First-principles data

MgCaSe2 (P4/mmm), (100) in-plane biaxial strain of -1.5%, no out-of-plane cell relaxation; B3LYP; computed smallest direct gap: 2.752 eV
A15 AuTa3, +0.5% (001) biaxial strain; r2SCAN+SOC; volume: 17.8 Å³/atom; vs experiment: unstrained AuTa3 (Pm-3n): volume 17.78 Å³/atom (diffraction)
Ag3NbSe2Te2 (Cmm2); SOGGA (remark: doubtful); mean electron effective mass: 1.02 m_e
Sr3OSe2 (P-3m1), keeping the Sr3OS2 lattice; DFT (LDA); computed smallest direct gap: 2.117 eV
ordered PbSe0.5Te0.25S0.25 (Cm); optB86b-vdW (remark: doubtful: it includes the strain energy of another functional's geometry); energy of mixing from Pb2SeTe and Pb2SeS in the C2/m structure: 6.291 meV/atom
In4BAs5 (Imm2); DFT-r2SCAN; volume: 25.1 Å³/atom
Nb2Hf2CN3 (Cmmm); DFT-HSE06; computed band gap: 0.00 eV
ordered Ba0.25Ca0.75Te (Pm-3m); PBEsol+D3; computed smallest direct gap: 1.545 eV